DFT results

According to HSE06@PBE, PZO [Amm2] (biaxial ε∥ = -2%, (001) plane) has a calculated band gap Eg of 3.7 eV. According to PBE+U, Eu₃NbB₇ [Cmcm] has an E_form of -0.1 eV/atom. According to GFN1-xTB (tight binding), boron nitride [P-6m2] (biaxial ε∥ = -3%, (0001) plane) has a strain energy Es of 61.32 meV per atom and an average in-plane normal stress (+ tensile, − compressive) of -38.00 GPa. According to PET-MAD-S 1.6 (machine-learned potential), NaInGeF₆ [F-43m] has an E_form of -2.6 eV/atom. According to B3LYP, LiSbSe₂ [Cm] has a calculated band gap Eg of 0.7 eV. At the MACE-MPA-0 (machine-learned potential) level, HfMo₂ [Fd-3m] shows an E_form of -0.2 eV/atom. As measured, it has a formation enthalpy of -19.2 kJ/mol (powder, high-temperature direct synthesis calorimetry). According to HSE06@PBE, In2Ga3Al3N8 [Pm] (-3% biaxial strain in the (001) plane) has a calculated minimum direct band gap of 2.063 eV. According to rigid-ion Morse (force field), scandium aluminate [R3c] (remark: without LO-TO splitting) has a maximum zone-center phonon frequency (no LO-TO splitting) of 827 cm^-1. According to DFT (PBEsol), CaAg2GeO4 [I-42m] (+0.8% uniaxial strain along [100]) has an electron effective mass of 0.22 m0. At the DFT (PBE) level, vacancy-ordered double perovskite rubidium hafnium chloride shows an average volume per atom of 31 A^3/atom. According to DFT (PBE), Cu₇Al₂Ga₂ [P-6m2] (+1% uniaxial deformation along [1-100]) has an average lateral strain of -0.269 %. According to DFT (PBEsol), SiO2 [P6522] (+1.5% uniaxial strain along [0001]) has an average lateral strain of -0.511 %.